Simulation summary

## tetragonal LiIn4Al3As6Te2 [P-4m2, #115]
r2SCAN+rVV10 results
average volume per atom: 26.8 Å³ per atom

## Ba12MoSn4P11 [P1]
r2SCAN+rVV10 results
density: 4.82 g/cm3
energy above the lowest-energy combination of other phases: 159 meV/atom
crystal binding energy relative to isolated atoms: 4.00 eV atom⁻¹

## monoclinic CaThSi2 [C2/c, #15]
DFT (r2SCAN) results
magnetic moment: 0.00 μB per atom

## rock-salt HfN [Fm-3m]
DFT (r2SCAN) results
formation energy: -1.92 eV atom⁻¹
measured: formation enthalpy -371 kJ/mol

## orthorhombic Li2GaTi2IrO8 [P212121, #19]
r2SCAN+U results
bulk elastic modulus: 140 GPa

## Ta5Ga2Sn [Fmmm]
DFT (r2SCAN) results
density: 13.91 g/cm3
energy above the lowest-energy combination of other phases: 16 meV/atom
crystal binding energy relative to isolated atoms: 6.33 eV atom⁻¹
N(EF): 0.61 per eV per atom

## alpha-silver vanadium trioxide [C2/c, #15]
r2SCAN+rVV10 results
average volume per atom: 13.6 Å³ per atom
measured: volume 14.08 Å³/atom (diffraction)

## KSc3Hf2N6 [P-3m1]
DFT (r2SCAN) results
formation energy: -1.90 eV atom⁻¹

## tetragonal NaFe10Co12Bi2 [P4/mmm, #123]
DFT (r2SCAN) results
formation energy: -0.13 eV atom⁻¹

## Nb2WO8 [Pmmn]
DFT (r2SCAN) results
magnetic moment: 0.00 μB per atom

## NbSnB [Cmcm]
r2SCAN+rVV10 results
formation energy: -0.37 eV atom⁻¹

## trigonal Ti2SiTe6 [P-31m, #162]
r2SCAN+rVV10 results
density: 5.91 g/cm3
energy above the lowest-energy combination of other phases: 90 meV/atom
crystal binding energy relative to isolated atoms: 3.79 eV atom⁻¹
N(EF): 0.47 per eV per atom